Calculated properties

| Compound | Symmetry | System | Method | Remark | Theoretical band gap [eV] | experiment |
|---|---|---|---|---|---|---|
| HfMoWN3 | Imm2 | at 5 GPa | HSE06 hybrid DFT | - | 0.0 | - |
| SrPbO3 | R-3c | on the lattice of SrTiO3 | HSE06 hybrid DFT | - | 2.6 | unstrained SrPbO3 (Pnma): band gap 1.76 eV (optical) |
| ordered PtSi0.25Ge0.75 | R3m, no. 160 | fixed Sn4SiGe3 cell | r2SCAN meta-GGA | doubtful: a control may not isolate what it is meant to, or may not be quite as described | 0.0 | - |
| CCl3F3Si | C2/m, no. 12 | - | DFT-LDA | - | 6.0 | - |
| Co2PdFe4 | I4mm, no. 107 | -0.8% (110) biaxial strain | HSE06 hybrid DFT | - | 0.0 | - |
| Sc3CoCu2Al3 | P-62m, no. 189 | - | TPSS | - | 0.0 | - |
| C10H24P2O4 | C2/m, no. 12 | ε = +2% along [001], all other strain components zero | HSE06+D3(BJ) | - | 4.9 | - |
| In4Ga2Te3Se3 | P3m1, no. 156 | ε_biax = +2.4% in the (0001) plane, all other strains zero | HSE06+D3 | - | 0.6 | - |